Computed values

[r2SCAN+rVV10] Ba2SnMnO6 (Fm-3m) (remark: not the ground state): volume = 12.8 Å³ per atom
[PBEsol+DMFT] FeCo3Ga4 (P4/mmm, #123): largest lasting moment of a d shell in the paramagnet = 1.576 μB, largest instantaneous moment of a d shell = 2.186 μB, mass enhancement of the quasiparticles = 3.024
[r2SCAN meta-GGA] hexagonal MnCoGe, ε_[11-20] = -1.5%, uniaxial: lowest optical phonon at the zone centre (negative if imaginary) = -74.63 cm⁻¹
[r2SCAN+SOC] Tl2PdHgCl6 (C2/m, #12): calculated smallest direct gap = 1.695 eV
[MS2] B2NP (P-4m2, #115), at 6 GPa: volume = 8.4 Å³ per atom
[rev-vdW-DF2] ordered HgSe0.2Te0.8 (R3m, #160) (remark: doubtful: it includes the strain energy of another functional's geometry): energy of formation = -0.08 eV per atom
[DFT (PBEsol)] Sc6GaN7 (R-3, #148): mean electron mass = 0.27 electron masses
[HSE06 hybrid DFT] Mg2HfZr7Zn2 (I4mm, #107), uniaxial strain ∥ [001]: +3%, transverse dimensions constant: calculated band gap = 0.00 eV
[r2SCAN+rVV10] NbAuAl (P63/mmc) (remark: doubtful: it includes the strain energy of another functional's geometry): energy of formation = -0.33 eV per atom
[r2SCAN meta-GGA] BaWS4 (I41/a, #88): mean electron mass = 1.07 electron masses
[HSE06 hybrid DFT] ZrCuAl5 (P4/mmm, #123): calculated band gap = 0.00 eV
[r2SCAN meta-GGA] 2H-SiC (P63mc), +4.5% shear strain between [11-20] and [1-100]: mean distance to the nearest neighbour = 1.868 Å, shortest distance from Si to its first shell of neighbours = 1.868 Å, longest distance from Si to its first shell of neighbours = 1.899 Å
[HSE06 hybrid DFT] B3GaP4 (P3m1): volume = 13.5 Å³ per atom
[DFT (PBEsol)] ZnPtH6 (R-3, #148): volume = 8.2 Å³ per atom
[HISS] mazorite (Ba3P2O8), under +2.25% shear between [1-100] and [11-20]: calculated band gap = 7.89 eV
[HLE16] ε-Bi2O3: calculated band gap = 3.35 eV [measured: Bi2O3 (α, monoclinic, P21/c): band gap 2.8 eV]
[HISS] Pb3ZnS4 (P4/mmm, #123) (remark: without LO-TO splitting): top optical phonon = 335 cm⁻¹
[DFT (PBEsol)] ScGaF6 (Fm-3m, #225), at the lattice parameters of ScAlF6: calculated band gap = 7.26 eV
[WC] Ti2Zr4B3C (C2, #5): density of states within about 0.2 eV of the Fermi level = 0.592 states/eV per atom
[GAM] HgZnSn2Sb4 (I-4): energy of formation = 0.03 eV per atom
[DFT-LDA] SrPbTe2 (R-3m) (remark: doubtful: it includes the strain energy of another functional's geometry): energy of formation = -1.01 eV per atom
[DFT (PBEsol)] TiRuCoGa (F-43m, #216) (remark: without LO-TO splitting): top optical phonon = 258 cm⁻¹
[rev-vdW-DF2] PoTe3Cl4 (Cm, #8): mean electron mass = 0.23 electron masses
[RPA@r2SCAN] ScNb2Al (P4/mmm, #123): energy of formation = -0.15 eV per atom
[r2SCAN meta-GGA] Sr2Ga2Al (Immm, #71): density of states within about 0.2 eV of the Fermi level = 0.600 states/eV per atom, Drude plasma energy (mean over directions) = 3.748 eV, resistivity times mean free path, ρλ (mean over directions) = 19.84 10⁻¹⁶ Ω m²
[DFT (PBEsol)] SrCaPt2Ge2Si4 (Amm2): calculated band gap = 0.00 eV
[rSCAN] Ge4Se2STe (Cmmm) (remark: doubtful: it includes the strain energy of another functional's geometry): energy of formation = -0.09 eV per atom
[PBE0] CdSiP2 (I-42d, #122), at 2 GPa: calculated band gap = 2.63 eV [measured: CdSiP2 (chalcopyrite, I-42d) at ambient pressure: band gap 2.2 eV (0 K)]
[MACE-MPA-0 (machine-learned potential)] Nb7Cu (P4/mmm, #123): energy of formation = 0.04 eV per atom
[DFT-LDA] NiAs-type AlAs: volume = 17.6 Å³ per atom [measured: AlAs (F-43m): volume 22.67 Å³/atom (diffraction)]
[vdW-DF3-opt1] Rb2Zn2PAs (P-6m2): volume = 26.5 Å³ per atom
[DFT (PBEsol)] GaAlInB2N5 (Cm, #8), under biaxial strain of -2.4% in the (001) plane: static permittivity = 12.2